| Compound | Symmetry | System | Theory | Remark | Result | experimental value |
|---|---|---|---|---|---|---|
| K2PdCl4 | P4/mmm | -0.75% biaxial strain in the (001) plane | rev-vdW-DF2 | without LO-TO splitting | highest-frequency Γ mode without LO–TO splitting 324 cm-1 | unstrained K2PdCl4 (P4/mmm): highest zone-centre phonon 332 cm⁻¹ (powder, far-infrared spectrum) |
| NaZnAs | P4/nmm | +0.75% isotropic strain within the (001) plane | PBE | - | computed VBM–CBM gap 0.36 eV | - |
| Ca2SbF | P4/mmm | - | RPBE | - | electron effective mass 0.13 m0 | - |
| ZrWC2 | R-3m | - | PBEsol | - | density of states N(E) averaged over approximately EF ± 0.2 eV 0.285 states/eV per atom; mean Fermi speed 5.994 10⁵ m/s | - |
| ZnGeN2 | R3m | +1.6% isotropic strain within the (0001) plane | PW91 | - | lowest zone-centre optic mode frequency (negative when imaginary) 122.3 cm-1 | - |
| Cu2CdSnO4 | C2/m | -0.75% isotropic strain within the (001) plane | PBEsol | - | E_strain 1.188 meV/atom; mean in-plane stress σ∥ (positive = tensile) -1.672 GPa | - |
| zinc-blende InP | F-43m | +2.4% (001) biaxial strain, out-of-plane dimension fixed | PBEsol | - | lowest zone-centre optic mode frequency (negative when imaginary) 276.8 cm-1 | - |
| AgAl | Pmmn | - | PET-MAD-S 1.6 (machine-learned potential) | without LO-TO splitting | highest-frequency Γ mode without LO–TO splitting 275 cm-1 | - |